r2SCAN+rVV10 gives NaCu2VSe4 (space group P1) a net spin moment of 0.0 Bohr magnetons per atom.
r2SCAN+U+rVV10 predicts that MgCrSi2O6 (space group C2/c) has a maximum atomic magnetic moment μ_max of 3.15 μB, a volume magnetization μ0M of 0.00 T and an energy of the lowest non-ferromagnetic order relative to the ferromagnetic state of -3 meV per magnetic atom.
r2SCAN gives K3ErO3 (space group C2/m) a cell volume per atom of 21 A^3/atom.
r2SCAN+rVV10 predicts that CsCuHg2Se3 (space group Ama2) has a cell volume per atom of 28 A^3/atom.
HSEsol gives CsTaCl6 (space group P6_3mc) a calculated minimum direct band gap of 4.11 eV, a calculated band gap with SOC of 4.02 eV, a volumetric mass density of 3.16 g/cm^3 and a decomposition energy (negative if stable) of -76 meV/atom.
r2SCAN predicts that Sr2NiTaO6 (space group I4/m) (remark: the magnetic order is undecided) has a net spin moment of 0.1 Bohr magnetons per atom.
HSE06 predicts that NaCaYF6 (space group Imm2) has a calculated E_gap of 9.2 eV.
r2SCAN+rVV10 gives SiP (space group P6_3/mmc) a ΔEf of -0.2 eV atom⁻¹. Measurements on SiP (Cmc21) find a formation enthalpy of -61.9 kJ/mol (298 K).
a learned potential, Reuss's bound at 300 K, on a structure that the potential relaxed and DFT didn't predicts that Ba2TiOF6 (space group Cc) has a MLIP-predicted bulk modulus (Reuss average) at 300 K of 58.5 GPa.
r2SCAN+U predicts that Mn3Pd7O20 (space group P2/m) (remark: the magnetic order is undecided) has a net spin moment of 0.3 Bohr magnetons per atom.
r2SCAN+U predicts that LiCaWF8 (space group I-4) has a calculated E_gap of 3.4 eV.
r2SCAN predicts that KIrPtAs2 (space group I-4m2) (spin polarization neglected) has a bulk modulus B of 56 GPa.
an optimally tuned hybrid (PBE-based, with a spin-orbit correction) gives Cu2BH3S4 (space group P1) an offset of the lowest direct gap above the band gap, calculated with the optimally tuned hybrid of 0.29 eV.
r2SCAN+rVV10 predicts that CaVF7 (space group Imma) has a volumetric mass density of 2.55 g/cm^3, a decomposition energy (negative if stable) of 74 meV/atom and an E_coh per atom of 4.82 eV atom⁻¹.
r2SCAN+rVV10 predicts that Sc3PS2I2 (space group Immm) has a volumetric mass density of 3.82 g/cm^3, a decomposition energy (negative if stable) of 24 meV/atom and an E_coh per atom of 4.96 eV atom⁻¹.
PBEsol, quasi-harmonic to first order gives Mg4Ni6SiP (space group R-3m) an average linear thermal expansion coefficient at 300 K (PBEsol) of 12.2 ppm/K, an average αL (PBEsol, 300–1000 K) of 13.3 ppm/K and a GGA-PBEsol mean Grüneisen coefficient at 300 K of 1.71.
r2SCAN predicts that GaNbO4 (space group P-42_1m) has a cell volume per atom of 11 A^3/atom. Experiment gives GaNbO4 (C2) a volume of 12.59 Å³/atom (diffraction).
r2SCAN gives CrFeAlB2 (space group Cmcm) (remark: the magnetic order is undecided) a net spin moment of 0.2 Bohr magnetons per atom.
PBE predicts that Os5ZnB4 (space group P3m1) has a volumetric mass density of 15.59 g/cm^3, a decomposition energy (negative if stable) of 26 meV/atom, an E_coh per atom of 6.98 eV atom⁻¹ and a DOS at EF of 0.28 per eV per atom.
PBE gives Rb3SnF5 (space group I4cm) a cell volume per atom of 23 A^3/atom.
r2SCAN+U gives K2CrSbF6 (space group R-3m) a cell volume per atom of 18 A^3/atom.
PBE predicts that Y3NiAl3Ge2 (space group P-62m) has a ΔEf of -0.8 eV atom⁻¹.
r2SCAN+rVV10 gives ordered PBr0.5Cl3.5 (space group Cm) a volumetric mass density of 2.20 g/cm^3, a decomposition energy (negative if stable) of 53 meV/atom and an E_coh per atom of 2.51 eV atom⁻¹.
r2SCAN predicts that TiNiAs (space group P-62m) has a maximum atomic magnetic moment μ_max of 0.59 μB, a volume magnetization μ0M of 0.00 T, a spin polarization ratio at the Fermi energy (absolute value) of 0.0 % and an energy of the lowest non-ferromagnetic order relative to the ferromagnetic state of -21 meV per magnetic atom.